SrZn(CN2)2 [Cmcm] by r2SCAN => E_form -0.6 eV/atom
MgSn3Te4 (magnesium tin telluride) [Pm-3m, cubic] by r2SCAN => E_form -0.4 eV/atom
Tl4SiS4 [I-4, tetragonal] by r2SCAN+rVV10 => E_form -0.6 eV/atom
RhCuH2 (rhodium copper hydride) [R-3m, rhombohedral] by r2SCAN => E_form 0.0 eV/atom
La6SnSb (lanthanum tin antimonide) [Fm-3m, cubic] by PBE => E_form -0.6 eV/atom
HgAsO3 [P-31m, trigonal] by HSE06 => E_form -1.0 eV/atom
KLiAl2Sb2 (potassium lithium aluminum antimonide) [P-6m2, hexagonal] by r2SCAN+rVV10 => E_form -0.4 eV/atom
Ni2MnGa [Fm-3m] by r2SCAN => E_form -0.4 eV/atom [expt.: formation enthalpy = -119 kJ/mol, or -0.309 eV per atom (give or take 0.04, by high-temperature direct reaction calorimetry)]
KInBr4 (potassium indium bromide) [Ama2, orthorhombic] by r2SCAN+rVV10 => E_form -1.3 eV/atom
In4SiP [P-3m1, trigonal] by r2SCAN => E_form 0.0 eV/atom
V2GaAl5 [P-4m2] by r2SCAN => E_form -0.3 eV/atom
PaSi3 [Fm-3m], no spin by r2SCAN => E_form -0.3 eV/atom
CsBiP2Se6 [P21, monoclinic] by r2SCAN+rVV10 => E_form -0.5 eV/atom
Y-Pt-Ga compound Y2Pt3Ga [R-3m, rhombohedral] by PBE => E_form -1.1 eV/atom
NaNbO2 (sodium niobium oxide) [P-6m2, hexagonal] by HSE06 => E_form -2.3 eV/atom
TiTe (titanium telluride) [P-6m2, hexagonal] by rev-vdW-DF2 => E_form -0.7 eV/atom
CaMoB4 (calcium molybdenum boride) [P6/mmm, hexagonal] by PBEsol => E_form -0.4 eV/atom
LuCuB4 (lutetium copper boride) [Cmmm, orthorhombic] by r2SCAN => E_form -0.4 eV/atom
KNO [P21/c, monoclinic] by r2SCAN => E_form -0.9 eV/atom
Li2CaGa [Fm-3m] by PBEsol => E_form -0.2 eV/atom
HfBe [Cmcm] by r2SCAN => E_form -0.1 eV/atom
Sr7W4O19 (strontium tungsten oxide) [C2/m, monoclinic] by r2SCAN => E_form -2.9 eV/atom
AlCl3 (aluminum chloride) [P63/mmc, hexagonal] by r2SCAN+rVV10 => E_form -1.6 eV/atom [expt.: AlCl3 (C2/m): formation enthalpy = -704.3 kJ/mol (298.15 K, evaluated thermochemical table)]
Li2SnAs2 (lithium tin arsenide) [Cmc21, orthorhombic] by r2SCAN => E_form -0.5 eV/atom
Mg-Ti-Cu-Bi compound Mg2Ti3CuBi3 [P63/mcm, hexagonal] by r2SCAN+rVV10 => E_form -0.1 eV/atom
TaNbS8 (tantalum niobium sulfide) [Cc, monoclinic] by r2SCAN => E_form -0.7 eV/atom
Ta3Ge2 [P4/mbm] by r2SCAN => E_form -0.3 eV/atom
LiCu2P2 (lithium copper phosphide) [I4/mmm, tetragonal] by r2SCAN => E_form -0.4 eV/atom
Zr-Al compound ZrAl2 [Fd-3m, cubic] by PBE => E_form -0.5 eV/atom [expt.: ZrAl2 (P63/mmc): formation enthalpy = -147 kJ/mol (298.15 K, value recommended from a review of earlier thermodynamic measurements)]
BaPt2Sb2 (barium platinum antimonide) [C2/m, monoclinic] by r2SCAN => E_form -0.9 eV/atom
ZrCl4 (zirconium chloride) [Cmmm, orthorhombic] by r2SCAN+D4 => E_form -2.1 eV/atom [expt.: ZrCl4 (P2/c): formation enthalpy = -970 kJ/mol (293 K)]
CaSb2O6 [P321, trigonal] by r2SCAN => E_form -2.0 eV/atom